Simulation summary

crystal	space group	case	functional	result	experiment
Zr2Si (dizirconium silicide)	I4/mcm, No. 140	-	SevenNet-l3i5 (machine-learned potential)	mean atomic volume 20 Å^3/atom	volume = 19.39 Å³/atom (diffraction)
Li3Sb	Fm-3m	-	GLLB-SC	mh* (harmonic average over directions) 0.315 m0	-
CdZrO3 (cadmium zirconate)	R-3, No. 148	-	GGA-PBEsol	mean atomic volume 13 Å^3/atom	-
Zn2BeS3	P3m1, No. 156	+1% biaxial strain in the (10-10) plane	PET-OMat-S+D3(BJ) (machine-learned potential)	orientation-averaged phonon thermal conductivity at 300 K 20.09 W/(m K); κL perpendicular to c at 300 K 21.31 W/(m K); c-axis lattice thermal conductivity at 300 K 17.65 W/(m K); average κL at 300 K (isotopically pure) 21.26 W/(m K)	-